| crystal | space group | system | method | remark | result | expt. |
|---|---|---|---|---|---|---|
| Pd2Zn3 | R-3m | - | r2SCAN | - | lattice constant a 4.196 Å; lattice constant c 13.81 Å; density 9.673 g/cm³; mean distance to the nearest neighbour 2.587 Å | - |
| YZn2Zr | Fm-3m, cubic | - | WC | - | density of states within about 0.2 eV of the Fermi level 1.075 states/eV per atom; mean Fermi velocity 2.416 10⁵ m/s | - |
| RbK2Bi | Fm-3m | - | r²SCAN+D3(BJ) | - | volume 39.1 Å³ per atom | - |
| L12 Co3Ti | - | -1.2% biaxial strain in the (110) plane | r2SCAN | doubtful | net magnetic moment 0.69 μB per atom | - |
| L10 PtV | - | - | SCAN | doubtful: it includes the strain energy of another functional's geometry | energy relative to the Pmma structure -33.53 meV/atom | - |
| Sr2Y | I4/mmm | on the lattice of Sr2Ca | rSCAN | - | mean Fermi velocity 1.720 10⁵ m/s | - |
| antiperovskite OPbSr3 | - | - | r2SCAN | - | volume 27.6 Å³ per atom | volume 27.32 Å³/atom (diffraction) |
| AlCuRh2 | P4mm, tetragonal | - | PBEsol | - | bulk modulus 208 GPa | - |
| Hf2Pd3Ag | P4mm | - | PBEsol | - | bulk modulus 169 GPa | - |
| BiLaRb2S3Te | Pm, monoclinic | - | PBEsol | - | bulk modulus 34 GPa | - |
| ordered Hf0.5Zr2.5As4 | I-4, tetragonal | - | HSE06 | - | density of states within about 0.4 eV of the Fermi level 0.139 states/eV per atom; energy of mixing from Hf3As4 and Zr3As4 in the I-43d structure -0.068 meV/atom | - |
| B2AsP | P3m1 | 1 + 1 superlattice | TASK | - | theoretical band gap 1.36 eV | - |
| CsHO | Cmc2_1, orthorhombic | +3% biaxial strain in the (001) plane | HSE06 | - | lowest optical phonon at the zone centre (negative if imaginary) 40.11 cm⁻¹ | - |
| Ca3O4V | P2/c, monoclinic | - | TM | doubtful: it includes the strain energy of another functional's geometry | formation energy -2.73 eV per atom | - |
| GeSi5 | C2/m, monoclinic | - | r2SCAN | - | formation energy 0.01 eV per atom | - |
| As3ScSe6 | R3m, rhombohedral | - | PET-OMAD-S+D3(BJ) (machine-learned potential) | without LO-TO splitting | highest zone-center phonon frequency 304 cm⁻¹ | - |
| Zr5Ru3 | P4/mmm | -1.5% uniaxial strain along [110] | CHGNet 0.3.0 (machine-learned potential) | without LO-TO splitting | highest zone-center phonon frequency 172 cm⁻¹ | - |
| InMnPd2 | Fm-3m, cubic | at 10 GPa | r2SCAN | - | volume 15.2 Å³ per atom | - |
| Ti2Y | R-3m, rhombohedral | - | HISS+SOC | - | volume 21.6 Å³ per atom | - |
| Al2Ir | Immm, orthorhombic | - | r²SCAN-L | - | density of states within about 0.2 eV of the Fermi level 0.183 states/eV per atom; mean Fermi velocity 7.766 10⁵ m/s | - |
| N3Nb2Ti | Cm, monoclinic | - | PET-OMAD-S (machine-learned potential) | - | volume 10.3 Å³ per atom | - |
| As7Ca5P | Cm, monoclinic | - | PBEsol | - | bulk modulus 49 GPa | - |
| silicon carbide | Imm2, orthorhombic | +1.5% biaxial strain in the (001) plane | r2SCAN | without LO-TO splitting | highest zone-center phonon frequency 845 cm⁻¹ | unstrained SiC (3-layer polytype, F-43m): highest zone-centre phonon 795 cm⁻¹ (Raman) |
| Ba2LaO6Ru | P-1, triclinic | at 4 GPa | HSE06 | not the ground state | largest spin moment on one atom 1.867 μB | Ba2LaO6Ru (P-1) at ambient pressure: ordered moment 1.96 μB (powder, for Ru, neutron diffraction) |
| MgCd2S3 | P3m1 | -3% biaxial strain in the (0001) plane | r2SCAN | without LO-TO splitting | highest zone-center phonon frequency 393 cm⁻¹ | - |
| CaGe2Pt2Si4Sr | Amm2, orthorhombic | - | r2SCAN | - | formation energy -0.66 eV per atom | - |
| CdCl6Cs2Sr | Fm-3m, cubic | - | HSE06 | doubtful | hole mass (harmonic mean over directions) 1.899 m_e | - |
| Mo2CrS2Se4 | P3m1 | -2% biaxial strain in the (0001) plane | HSEsol | not the ground state; doubtful: the gap is so narrow that the bands may be crossed or inverted | theoretical smallest direct gap 0.064 eV | - |
| ZnScGaSe2STe | P1 | - | LAK | doubtful | hole mass (harmonic mean over directions) 1.127 m_e | - |
| AuBa2 | I4/mmm, tetragonal | - | HSE06 | - | theoretical band gap 0.00 eV | - |
| Ge4MgO9 | C2, monoclinic | - | HSE06 | - | volume 11.5 Å³ per atom | - |
| Br4Cl2Rb2Zr | C2/m, monoclinic | - | SCAN | - | theoretical band gap 3.26 eV | - |